Task: estimate the PBEsol result for Na2Li2MoO4 [C2/m].
Answer: atomic volume 11.4 Å³/atom

Task: estimate the SCAN+rVV10 result for monoclinic C3H8ClNO4 [No. 14] (under 4 GPa).
Answer: atomic volume 7.6 Å³/atom
In experiments on C3H8ClNO4 (P21/c) at ambient pressure, the volume is 9.71 Å³/atom (293 K, diffraction).

Task: estimate the HSE06 result for cubic Nb3 Pd1 [No. 223].
Answer: atomic volume 17.1 Å³/atom

Q: What does SCAN0 give for cubic sodium niobate (under 4 GPa)?
A: The atomic volume is 11.8 Å³/atom.
When NaNbO3 (Pm-3m) at ambient pressure is measured, the volume is 12.24 Å³/atom (diffraction).

Task: estimate the r2SCAN result for TiF3 [Pm-3m].
Answer: atomic volume 15.0 Å³/atom
In the lab, TiF3 (R-3c) shows a volume of 14.53 Å³/atom (diffraction).

Task: estimate the r²SCAN+SOC result for hexagonal tungsten carbide (under biaxial strain of +1.5% in the (11-20) plane).
Answer: atomic volume 10.6 Å³/atom
In experiments on unstrained WC (P-6m2), the volume is 10.32 Å³/atom (diffraction).

Q: What does PBEsol give for monoclinic Nb2 Ni1 Sb1 [No. 11]?
A: The atomic volume is 16.9 Å³/atom.

Q: What does r²SCAN+rVV10 give for orthorhombic Cl2 Cr1 O2 Tl1 [No. 25] (ISPIN = 1)?
A: The atomic volume is 18.6 Å³/atom.

Task: estimate the r²SCAN+rVV10 result for thortveitite-type magnesium pyroarsenate [No. 12].
Answer: atomic volume 11.7 Å³/atom
Measurements on Mg2As2O7 (C2/m) find a volume of 11.77 Å³/atom (diffraction).

Task: estimate the PBEsol result for rhombohedral ordered In2Se0.5S0.5 [No. 166].
Answer: atomic volume 25.4 Å³/atom

Task: estimate the r2SCAN result for rhombohedral Fe1 Hf2 N1 [No. 166].
Answer: atomic volume 14.4 Å³/atom

Q: What does MACE-MPA-0 (machine-learned potential) give for monoclinic Al2 Ga1 In5 N2 P6 [No. 8] (+2% [001] uniaxial strain)?
A: The atomic volume is 21.7 Å³/atom.

Task: estimate the SevenNet-l3i5 (machine-learned potential) result for Nb2V2PdIn [Cmm2] (-1.6% uniaxial strain along [010]) (remark: doubtful: it relaxed to a cell whose proportions differ from the given one's by over 8%).
Answer: atomic volume 16.7 Å³/atom

Q: What does rev-vdW-DF2 give for TiSn2Pt2Se10 [C2/m] (at 3 GPa)?
A: The atomic volume is 21.9 Å³/atom.

Task: estimate the TM result for B1 yttrium nitride.
Answer: atomic volume 14.6 Å³/atom
In the lab, it shows a volume of 14.65 Å³/atom (diffraction).

Q: What does SG4 give for tetragonal Al2 Ru1 [No. 139] (+0.5% [001] uniaxial strain)?
A: The atomic volume is 13.7 Å³/atom.

Task: estimate the PBEsol result for monoclinic Fe3 Mn1 Ni1 Pt1 [No. 6].
Answer: atomic volume 11.6 Å³/atom

Q: What does r²SCAN+rVV10 give for Zr3WSe8 [R-3m]?
A: The atomic volume is 24.7 Å³/atom.

Task: estimate the r²SCAN-L result for tetragonal Ag1 N1 O1 Zr1 [No. 123] (under 5 GPa).
Answer: atomic volume 12.1 Å³/atom

Q: What does PBEsol give for rhombohedral copper carbodiimide (CuCN2) [No. 166] (-4.5% [0001] uniaxial strain)?
A: The atomic volume is 9.8 Å³/atom.
Experimentally, unstrained CuCN2 (Cmcm) has a volume of 10.86 Å³/atom (diffraction).

Task: estimate the r2SCAN result for Au2InAsSe4 [I-4].
Answer: atomic volume 27.5 Å³/atom

Task: estimate the r²SCAN+SOC result for Ag2S3 [Immm].
Answer: atomic volume 19.4 Å³/atom

Q: What does r2SCAN give for monoclinic Na2 O4 Sc1 Ti1 [No. 10] (under biaxial strain of +2.4% in the (001) plane)?
A: The atomic volume is 11.5 Å³/atom.

Task: estimate the r2SCAN result for tetragonal Al4 Au4 Ni3 Pd1 Pt4 [No. 107].
Answer: atomic volume 14.4 Å³/atom